Computed values

1. pseudowollastonite-type SrGeO3 (space group C2/c): G0W0 with spin-orbit coupling calculated band gap 6.4 eV [measured: band gap = 5.2 eV (optical transmission)]
2. monoclinic Al8Sb2Te9 (space group P2_1): the study of doping limits (r2SCAN+rVV10, against HSE06's band edges) p-type doping limit above the valence-band top 0.77 eV, n-type doping limit below the conduction-band bottom 0.45 eV, lower doping limit 0.45 eV
3. Nb7PdSe (space group P4/nmm): rev-vdW-DF2 volume 18 Å³ per atom
4. rhombohedral CuZrNS (space group R-3m): HSEsol calculated least direct gap 1.65 eV, density 5.99 g/cm³, energy above competing phases 39 meV/atom
5. monoclinic FeCoSi2 (iron cobalt silicide) (space group P2_1), (0 1 0) slab: r²SCAN surface energy 2.1 J/m²
6. γ-Ca2SiO4, site: Ca2: an estimate of Ce³⁺'s light (PBEsol ΔSCF and a learned potential's force constants, scaled to measurement) estimated energy of Ce³⁺'s 5d-4f emission 3.04 eV
7. Pr3Nd2Pt2Bi (space group I-42m): r²SCAN (remark: 4f moments left out) net moment 0.0 μB per atom
8. trigonal Fe2Co intermetallic (space group P-3m1), (12-32) slab: r²SCAN work function 4.2 eV